formula & space group & system & experiment & functional & result \\
\hline
ordered Mg$_{0.25}$Hg$_{0.5}$Zn$_{0.25}$O & Pmmm, #47 & at 4 GPa & - & BLYP & volume 13.0 Å³/atom \\
CaCl$_2$H$_{12}$O$_6$ & P321, #150 & - & volume = 10.11 Å³/atom (diffraction) & DFT-PBEsol & volume 9.7 Å³/atom \\
FeI$_2$P$_2$Ta & P$\bar{6}$m2, #187 & - & - & DFT (LDA) & net moment 0.17 μB/atom \\
O$_3$PbSc & Pm$\bar{3}$m, #221 & - & - & MACE-MPA-0 (machine-learned potential) & bulk modulus 124 GPa \\